Simulation summary

rock-salt NbC by PBE → density of states within about 0.2 eV of the Fermi level 0.362 states/eV per atom
Ni3HgC (Pm-3m) by PBE → density of states within about 0.2 eV of the Fermi level 0.812 states/eV per atom, shear modulus (Hill average) 58.88 GPa, Young's modulus (Hill average) 160.0 GPa, elastic constant C11 299.2 GPa, elastic constant C12 134.2 GPa, elastic constant C44 46.84 GPa
Mo1 Na2 O6 Re1 (R3̄, #148), [11̄00], [0001] shear strain component = +1.2% by vdW-DF-cx → density of states within about 0.2 eV of the Fermi level 0.269 states/eV per atom, energy relative to the unstrained cell 0.346 meV/atom, shear stress 0.991 GPa
Mo1 Re1 S2 Se2 (P3m1, #156) by rSCAN → density of states within about 0.2 eV of the Fermi level 0.480 states/eV per atom
Al2Te3 (P-3m1) by PBE → density of states within about 0.2 eV of the Fermi level 0.342 states/eV per atom
1T-TiSe₂, -0.8% (0001) biaxial strain by r2SCAN+rVV10 → density of states within about 0.2 eV of the Fermi level 0.205 states/eV per atom, mean Fermi velocity 3.680 10⁵ m/s, energy relative to the unstrained cell 1.528 meV/atom, mean in-plane stress, positive in tension -1.216 GPa
Ag2 La1 (Imma, #74), lattice fixed to that of LaZn₂ by PBE → density of states within about 0.2 eV of the Fermi level 0.727 states/eV per atom
K2 Mo1 S6 Zr1 (P4/mmm, #123), under 6 GPa by LDA (remark: doubtful) → density of states within about 0.2 eV of the Fermi level 0.431 states/eV per atom
niccolite (NiAs) by PBE → density of states within about 0.2 eV of the Fermi level 0.598 states/eV per atom, mean Fermi velocity 5.252 10⁵ m/s
Ir1 Pt1 (Cmmm, #65) by PBEsol → density of states within about 0.2 eV of the Fermi level 1.197 states/eV per atom, mean Fermi velocity 5.593 10⁵ m/s
γ-MgAgSb, +2.4% (001) biaxial strain by LDA → density of states within about 0.2 eV of the Fermi level 0.170 states/eV per atom, mean Fermi velocity 6.961 10⁵ m/s
Ta1 Zr1 (P3̄m1, #164) by r2SCAN → density of states within about 0.2 eV of the Fermi level 1.531 states/eV per atom, mean Fermi velocity 2.819 10⁵ m/s
Al2 Ga1 Si1 Sr1 (P3̄m1, #164), +1% strain applied along the [11̄00] axis by r2SCAN → density of states within about 0.2 eV of the Fermi level 0.300 states/eV per atom, energy relative to the unstrained cell 0.450 meV/atom, uniaxial stress, positive in tension 0.643 GPa
Ge1 Mn6 Pb1 (P6̄m2, #187) by LDA → density of states within about 0.2 eV of the Fermi level 1.285 states/eV per atom, spin polarisation near the Fermi level 49.90 %, largest spin moment on one atom 1.504 μB
Bi2 Fe1 Ni1 O6 (R3, #146), +2.25% strain applied along the [0001] axis by PBEsol → density of states within about 0.2 eV of the Fermi level 0.492 states/eV per atom, spin polarisation near the Fermi level -97.46 %, largest spin moment on one atom 1.978 μB, energy relative to the unstrained cell 1.940 meV/atom, uniaxial stress, positive in tension 2.597 GPa
Ca1 Ga2 H2 (P3̄m1, #164) by WC → density of states within about 0.2 eV of the Fermi level 0.056 states/eV per atom
Al1 In1 N2 Zr4 (P6̄m2, #187), +2% (0001) biaxial strain by PBEsol → density of states within about 0.2 eV of the Fermi level 0.385 states/eV per atom, energy relative to the unstrained cell 10.51 meV/atom, mean in-plane stress, positive in tension 5.270 GPa
Al1 Cu1 (R3̄m, #166), lattice fixed to that of NiCu by PW91 → density of states within about 0.2 eV of the Fermi level 0.306 states/eV per atom, mean Fermi velocity 7.245 10⁵ m/s
S3 Se1 Sn1 V1 (P3m1, #156), under 6 GPa by r2SCAN+rVV10 → density of states within about 0.2 eV of the Fermi level 0.280 states/eV per atom, spin polarisation near the Fermi level -20.63 %, largest spin moment on one atom 1.027 μB
Na2Br3 (R-3c) by PBE+D4 → density of states within about 0.2 eV of the Fermi level 0.832 states/eV per atom
face-centered cubic Ir by PBE → density of states within about 0.2 eV of the Fermi level 0.949 states/eV per atom, mean Fermi velocity 7.722 10⁵ m/s, shear modulus (Hill average) 222.2 GPa, Young's modulus (Hill average) 550.2 GPa, elastic constant C11 585.6 GPa, elastic constant C12 232.7 GPa; vs observed: shear modulus = 200 GPa, Young's modulus = 517 GPa, C11 = 580 GPa (fcc, 298 K), C12 = 242 GPa (fcc, 298 K)
Cl2 Cu1 (Pnnm, #58) by rev-vdW-DF2 → density of states within about 0.2 eV of the Fermi level 0.395 states/eV per atom, spin polarisation near the Fermi level -7.08 %, largest spin moment on one atom 0.433 μB; vs observed: Cl2 Cu1 (monoclinic layered, C2/m): ordered moment = 0.5 μB (for Cu, 2 K, neutron powder diffraction)
B2 TiCu (Pm3̄m, #221) by PBE (remark: doubtful) → density of states within about 0.2 eV of the Fermi level 0.754 states/eV per atom, spin polarisation near the Fermi level -6.77 %
Ga1 Mn1 Ni2 (Fm3̄m, #225), +1.5% strain applied along the [111] axis by PBE → density of states within about 0.2 eV of the Fermi level 0.680 states/eV per atom, mean Fermi velocity 4.221 10⁵ m/s, spin polarisation near the Fermi level -33.32 %, largest spin moment on one atom 3.235 μB; vs observed: unstrained Ga1 Mn1 Ni2 (L2_1 austenite, Fm-3m): ordered moment = 3.84 μB (for Mn, neutron diffraction)